Task: estimate the DFT-PBEsol result for GaAlP2 (Pm, #6) (Pm ordered phase, 56% dissimilar pairs).
Answer: average volume per atom 20.3 Å³/atom

Q: What does SevenNet-l3i5 (machine-learned potential) give for ZrTeO4 (Cmmm, #65)?
A: The average volume per atom is 14.0 Å³/atom.

Task: estimate the PET-OMat-S (machine-learned potential) result for 6H-zinc monosulfide (-4.5% biaxial strain parallel to (0001), zero out-of-plane strain).
Answer: energy difference ΔE with respect to the unstrained lattice 47.53 meV/atom and average in-plane normal stress (+ tensile, − compressive) -9.147 GPa

Q: What does DFT-r2SCAN give for Ti2FeSeS2 (C2, #5)?
A: The density of states N(E) averaged over approximately E_F ± 0.4 eV is 0.560 states/eV per atom and the maximum local spin moment is 2.996 Bohr magnetons.

Q: What does DFT-PBEsol give for scrutinyite-type tin(IV) oxide (ε_[100] = -2.25%, uniaxial)?
A: The average volume per atom is 11.9 Å³/atom.
Measurements on unstrained SnO2 (P42/mnm) find a volume of 11.92 Å³/atom (diffraction).

Q: What does DFT-r2SCAN give for Cd2V3O8 (C2/m, #12)?
A: The magnetic moment is 0.23 μ_B/atom.

Q: What does DFT-PBE give for a sheet of InGaSSe (-0.75% biaxial strain in its plane) (remark: doubtful)?
A: The ionisation energy is 5.92 eV.

Q: What does PBE+U give for Gd2Eu3Al5 (Pmmn, #59)?
A: The magnetic moment is 3.73 μ_B/atom.

Q: What does DFT (LDA) give for Nb2S2TeSe (R3m, #160) (+1.5% biaxial strain parallel to (0001), zero out-of-plane strain) (remark: doubtful: it includes the strain energy of another functional's geometry)?
A: The energy difference ΔE with respect to the unstrained lattice is 8.793 meV/atom.

Q: What does PET-OMat-S (machine-learned potential) give for TiMoAlC (P-3m1, #164) (under 2 GPa pressure)?
A: The lowest optical phonon frequency at Γ (imaginary shown as negative) is 90.34 1/cm.

Task: estimate the DFT-PBEsol result for RbK5I6 (C2/m, #12).
Answer: conduction-band effective mass 0.32 m₀

Task: estimate the SevenNet-0 (machine-learned potential) result for fcc nickel ((001) in-plane biaxial strain of -0.75%).
Answer: energy difference ΔE with respect to the unstrained lattice 0.923 meV/atom and average in-plane normal stress (+ tensile, − compressive) -1.865 GPa

Task: estimate the DFT-HSE06 result for Cs2Pb2Cl3I3 (P-4m2, #115) (under 3 GPa pressure).
Answer: calculated E_gap 2.33 eV

Q: What does rSCAN give for indium mononitride (P-6m2, #187)?
A: The average volume per atom is 13.1 Å³/atom.
Experimentally, InN (P63mc) has a volume of 15.39 Å³/atom (diffraction).

Q: What does TPSS give for Bi2FeAlO6 (R3) (remark: not the ground state)?
A: The calculated E_gap is 1.03 eV.

Q: What does HSE06@PBE give for Li2Sn2O5 (Ccc2, #37) (ε_[010] = +0.5%, uniaxial)?
A: The calculated smallest valence-to-conduction band gap at the same k-point is 3.570 eV.

Q: What does DFT-r2SCAN give for Li2AuIn (F-43m, #216) (under 5 GPa pressure) (remark: doubtful; without LO-TO splitting)?
A: The top zone-centre optical mode is 383 1/cm.

Q: What does PBE+D3(BJ) give for dibismuth tritelluride (R-3m, #166)?
A: The elastic stiffness constant C33 is 48.03 GPa, the elastic stiffness constant C44 is 34.46 GPa and the Voigt-Reuss-Hill Poisson ratio ν_VRH is 0.241.
Experiment gives it a C33 of 47.68 GPa (single crystal, 300 K) and a C44 of 27.38 GPa (single crystal, 300 K).

Task: estimate the DFT-PBEsol result for plumbous bromide (P42/mnm, #136) ((001) in-plane biaxial strain of -0.5%) (remark: doubtful).
Answer: conduction-band effective mass 0.47 m₀

Q: What does DFT-PBE give for HgLi3 (I4/mmm, #139)?
A: The enthalpy of formation is -0.29 eV/atom.

Q: What does GW (G0W0@PBE) give for Ga2AlAs3 (I-4m2) (+3% biaxial strain in the (001) plane)?
A: The calculated smallest valence-to-conduction band gap at the same k-point is 0.902 eV.

Task: estimate the DFT-PBEsol result for Pb3S2Se (I4/mmm, #139) (+1% biaxial strain parallel to (001), zero out-of-plane strain) (remark: without LO-TO splitting).
Answer: top zone-centre optical mode 188 1/cm

Q: What does PET-MAD-S 1.6 (machine-learned potential) give for CaLa2Te4 (I-42d, #122)?
A: The enthalpy of formation is -1.90 eV/atom.

Task: estimate the GW (G0W0@PBE) result for Y2O3 (P-3m1) (on the lattice of La2O3).
Answer: calculated smallest valence-to-conduction band gap at the same k-point 4.436 eV
In experiments on unstrained Y2O3 (Ia-3), the band gap is 5.6 eV (approximate value).

Q: What does DFT-PBE give for CoNiTe2 (P-3m1, #164) (+2% strain along [0001], no Poisson relaxation)?
A: The density of states N(E) averaged over approximately E_F ± 0.2 eV is 0.817 states/eV per atom, the mean Fermi velocity ⟨v_F⟩ is 3.229 10⁵ m/s, the energy difference ΔE with respect to the unstrained lattice is 3.452 meV/atom and the longitudinal stress in uniaxial tension (+) or compression (−) is 2.991 GPa.

Q: What does DFT-PBE give for CaSc2Si2O8 (P-3c1) (-2.4% biaxial strain in the (0001) plane)?
A: The a is 5.241 angstrom, the c lattice constant is 15.87 angstrom, the calculated density is 2.764 g cm⁻³, the avg. NN distance r_NN is 1.744 angstrom, the shortest Ca–neighbor distance in the first coordination shell is 2.406 angstrom and the longest center-to-vertex distance in the Ca coordination polyhedron is 2.406 angstrom.

Task: estimate the vdW-DF2 result for MoReS2Te2 (P3m1) (+0.8% uniaxial strain along [0001]).
Answer: density of states N(E) averaged over approximately E_F ± 0.2 eV 0.450 states/eV per atom

Q: What does DFT-PBE give for ZnAl2 (P-3m1, #164) (-3% biaxial strain parallel to (0001), zero out-of-plane strain) (remark: doubtful: the k-mesh, or the interpolation on it, may be too coarse)?
A: The lowest optical phonon frequency at Γ (imaginary shown as negative) is 93.35 1/cm.

Task: estimate the DFT-PBEsol result for trisodium orthovanadate (I-42m, #121).
Answer: calculated smallest valence-to-conduction band gap at the same k-point 4.092 eV

Task: estimate the DFT-PBE result for W2MoO9 (P-3m1, #164) (remark: doubtful: it includes the strain energy of another functional's geometry).
Answer: enthalpy of formation -2.02 eV/atom

Task: estimate the DFT-PBE result for LiCuInS3 (Imm2) (at 1.5 GPa).
Answer: density of states N(E) averaged over approximately E_F ± 0.2 eV 0.404 states/eV per atom

Q: What does PET-OMat-S (machine-learned potential) give for Sc3In2N5 (I4/mmm) (-3% biaxial strain in the (001) plane, other dimensions held)?
A: The lowest optical phonon frequency at Γ (imaginary shown as negative) is 103.7 1/cm.